Al$_2$RhFe (P4/mmm) by r2SCAN => volume per atom 13 Å³/atom
Sn$_3$Ba$_5$ (I4/mcm) by r2SCAN => volume per atom 44 Å³/atom; vs experiment: volume = 42.66 Å³/atom (diffraction)